When a 2D slab of Hf₃Se₈V is calculated with revPBE (remark: doubtful), the computed energy gap is 0.00 eV.

When rock salt AgBr (biaxial ε∥ = -1%, (111) plane) is calculated with GFN1-xTB (tight binding) (remark: doubtful), the hole eff. mass (directional harmonic avg.) is 0.684 m_e. In the lab, unstrained AgBr (Fm-3m) shows a hole mass of 0.79 m_e (single crystal, polaron mass; one of two values from band anisotropy, cyclotron resonance).

When SiPb (I-4m2) is calculated with DFT (PBEsol), the formation energy is 0.50 eV per atom.

When a 2D slab of Se₂Sn is calculated with RPBE, the computed minimum direct band gap is 1.235 eV.

We ran HSE06@PBE on defect chalcopyrite CdAl2S4 (I-4) (-1% biaxial strain in the (110) plane) and found that its computed energy gap is 4.00 eV. In the lab, unstrained CdAl2S4 (I-4) shows a band gap of 3.94 eV (single crystal, 85 K, transmittance and reflectance).

We ran MACE-MPA-0 (machine-learned potential) on C₂Mn₆SnZn (P4/mmm) (+2.4% strain applied along the [100] axis) and found that its strain energy Es is 4.298 meV/atom and its stress along the uniaxial loading direction (positive for tension) is 4.745 GPa.

We ran rev-vdW-DF2 on CPbSeTi (R3m) (biaxial ε∥ = -0.75%, (0001) plane) and found that its strain energy Es is 0.740 meV/atom and its mean in-plane stress (negative in compression) is -0.586 GPa.

We ran PBE+D3(BJ) on Ta3WS8 (Imm2) (-1.2% biaxial strain in the (010) plane) and found that its a-axis length is 3.229 Å, its b-axis lattice constant is 23.56 Å, its unit cell dimension c is 5.596 Å, its crystal density is 7.671 g/cm3, its average nearest-neighbour interatomic distance is 2.436 Å and its smallest first-neighbour distance of sulfur is 2.415 Å.